Computed values

formula	symmetry	functional	result	lab value
YFe3	R-3m, no. 166	r²SCAN	formation energy 0.01 eV per atom	-
Si3O4N2H2	C2/c, no. 15	HSE	theoretical least direct gap 6.55 eV	-
CuZn	P213, no. 198	r²SCAN	volume 12.8 Å³ per atom	CuZn (Pm-3m): volume = 12.77 Å³/atom (diffraction)
Nb2VO6	Pbcn	r2SCAN+U	net magnetic moment 0.00 μB per atom	-
Ge-IV	-	r²SCAN	formation energy 0.17 eV per atom	-
YNbPd2Se5	C2/m	r2SCAN+rVV10	theoretical band gap 0.00 eV	-
wulfenite (PbMoO4)	I41/a	r²SCAN	volume 15.0 Å³ per atom	volume = 14.90 Å³/atom (diffraction)
Cr4Tc2NiAl2B6	Cmmm, no. 65	r²SCAN	net magnetic moment 0.00 μB per atom	-
InGe14As	F-43m, no. 216	r²SCAN	density 5.25 g/cm³; energy above competing phases 103 meV/atom; cohesive energy 3.67 eV/atom; states at Fermi level 0.11 per eV per atom	-
SiO(SO3)	P3m1, no. 156	r2SCAN+rVV10	volume 13.7 Å³ per atom	-
Nb2SeS2	P-1	r2SCAN+rVV10	net magnetic moment 0.00 μB per atom	-
K2ZnH2O	Cmcm, no. 63	derived from G0W0@HSE06	widening of HSE06's gap by G0W0 1.37 eV	-
(011) NbCrSn4 surface	F222, no. 22	GGA-PBEsol	work function 4.16 eV	-
Bi2CuCoO6	P21/m, no. 11	r2SCAN+U+rVV10	density 8.20 g/cm³; energy above competing phases 52 meV/atom	-
V3Ni20B6	Fm-3m	r²SCAN	density 8.31 g/cm³; energy above competing phases -13 meV/atom; cohesive energy 5.28 eV/atom; states at Fermi level 0.72 per eV per atom	-
GaSi2	Cmmm, no. 65	r²SCAN	formation energy 0.06 eV per atom	-